[PET-OMat-S (machine-learned potential)] CoPt2Ni9 in P4/mmm: G_VRH = 90.13 GPa, Young's modulus E in the Hill approximation = 235.6 GPa, second-order elastic constant C11 = 279.5 GPa, second-order elastic constant C12 = 163.9 GPa, second-order elastic constant C13 = 166.0 GPa, second-order elastic constant C33 = 280.5 GPa
[PET-OMAD-S+D3(BJ) (machine-learned potential)] ScB5N6 in P-62m (remark: without LO-TO splitting): ω_max(Γ) = 1585 cm⁻¹
[PET-OMat-S (machine-learned potential)] full-Heusler TiFe2Sn, biaxial ε_∥ = -0.8%, (001) plane (remark: without LO-TO splitting): ω_max(Γ) = 262 cm⁻¹
[DFT (LDA)] cobalt nickel silicide (Co3NiSi4) in R3, No. 146, at 1.5 GPa: V/N = 10 Å³/atom
[DFT-r2SCAN] Ti2SeTe3 in P21/m (remark: doubtful: it includes the strain energy of another functional's geometry): heat of formation = -0.9 eV per atom
[SevenNet-0 (machine-learned potential)] ordered Ge0.3Si0.7 in Cm, No. 8: heat of formation = 0.0 eV per atom
[DFT-PBEsol] KCu3MnS4 in P-43m: heat of formation = -0.4 eV per atom
[DFT-r2SCAN] Nb2CN in P4/nmm, -2.4% uniaxial strain along [001]: V/N = 11 Å³/atom
[DFT-PBE] BiInS2Te in Imm2, No. 44: V/N = 39 Å³/atom
[rev-vdW-DF2] AgWP2Se6 in C2: V/N = 24 Å³/atom
[PBE+D4] Cs2LiGaH4F2 in C2/m, No. 12, +1% [001] uniaxial strain (remark: doubtful): m_h* (harmonic average over directions) = 0.985 m_e
[DFT-PBEsol] Al6PAs2Sb3 in P3m1, No. 156, (0001) in-plane biaxial strain of +2.25%, no out-of-plane cell relaxation (remark: without LO-TO splitting): ω_max(Γ) = 408 cm⁻¹
[DFT-PBE] molybdenum iron nitride (Mo3FeN4) in P2/m, No. 10: unit-cell edge length a = 4.943 Å, b lattice parameter = 2.844 Å, length of lattice vector c = 5.589 Å, crystallographic density D_x = 8.448 g/cm^3, average nearest-neighbor distance ⟨d_NN⟩ = 2.131 Å, interaxial angle β in the conventional cell = 90.99 degrees
[DFT-PBE] vanadium tantalum titanium carbide (V2TaTiC4) in P2/c, No. 13, biaxial ε_∥ = -0.75%, (100) plane: V/N = 10 Å³/atom
[TPSS] Si3C2Ge in P63mc: mean density of states in a window of roughly ±0.4 eV centred on E_F = 0.260 states/eV per atom
[PET-OMat-S (machine-learned potential)] cerium boride (CeB6) in Pm-3m, No. 221: V/N = 10 Å³/atom; vs observed: volume 10.16 Å³/atom (338 K, diffraction)
[HSE06@PBE] thallium gallium telluride (TlGaTe2), two-dimensional structure, uniaxially strained in-plane by +0.75%, normal to a shortest lattice vector: calculated direct band gap = 1.266 eV
[DFT-PBEsol] Ba2Fe2OS2F2 in I4/mmm, No. 139: mean density of states in a window of roughly ±0.2 eV centred on E_F = 0.452 states/eV per atom, largest local magnetic moment (spin contribution) = 3.295 μ_B
[PBE+D3(BJ)] copper tin oxide (CuSnO2), two-dimensional structure, uniaxial ε = +2% along the shortest lattice translation: uniaxial stress (tension positive) = 1.012 N/m
[SevenNet-0 (machine-learned potential)] CaCdSi2O6 in C2/c, No. 15 (remark: without LO-TO splitting): ω_max(Γ) = 1021 cm⁻¹
[r²SCAN+rVV10] indium sulfide (In2S3) in R-3m, No. 166, biaxial ε_∥ = +1.5%, (0001) plane: calculated direct band gap = 1.365 eV; vs observed: unstrained In2S3 (β, I41/amd): smallest direct gap 2.0 eV (300 K, optical)
[DFT-PBEsol] ZrIr in Pm-3m: calculated energy band gap = 0.0 eV
[WC] Hg in P6/mmm, No. 191, -0.8% [0001] uniaxial strain: avg. Fermi velocity v_F = 10.60 10⁵ m/s
[PET-OMat-S (machine-learned potential)] ordered Ge0.75Si0.25 in P2/m, No. 10: heat of formation = 0.0 eV per atom
[DFT-PBEsol] ordered Hf1.5Zr0.5N in Amm2, No. 38, -2.4% [001] uniaxial strain: mean density of states in a window of roughly ±0.2 eV centred on E_F = 0.436 states/eV per atom, strain energy = 9.523 meV atom⁻¹, tension-positive uniaxial stress = -8.477 GPa
[DFT-PBEsol] sodium manganese phosphide (NaMnP) in P4/nmm, No. 129: heat of formation = -0.5 eV per atom
[DFT-PBEsol] Si in P63/mmc, No. 194: V/N = 14 Å³/atom; vs observed: Si (Fd-3m): volume 20.02 Å³/atom (diffraction)
[PET-OMat-S+D3(BJ) (machine-learned potential)] zinc-blende CdTe in F-43m, No. 216: V/N = 35 Å³/atom; vs observed: volume 34.01 Å³/atom (diffraction)
[rSCAN] WMoN2 in P-6m2: mean density of states in a window of roughly ±0.2 eV centred on E_F = 0.549 states/eV per atom, avg. Fermi velocity v_F = 6.211 10⁵ m/s
[DFT-PBE] strontium aluminum titanium oxide (SrAl2TiO6) in R32, No. 155: unit-cell edge length a = 5.242 Å, length of lattice vector c = 13.12 Å, crystallographic density D_x = 4.555 g/cm^3, average nearest-neighbor distance ⟨d_NN⟩ = 1.918 Å
[DFT-PBE] titanium niobium germanide (TiNbGe2) in Amm2, No. 38, biaxial ε_∥ = +0.75%, (100) plane: density of states at the Fermi energy = 0.519 states/eV per atom, avg. Fermi velocity v_F = 5.066 10⁵ m/s, strain energy = 1.058 meV atom⁻¹, mean biaxial stress (tension positive) = 1.477 GPa
[RPBE] ordered Mg0.5Cd0.5S in R3m, No. 160, biaxial ε_∥ = -2%, (0001) plane: lowest ω_opt(Γ) (< 0 if imaginary) = 66.96 cm⁻¹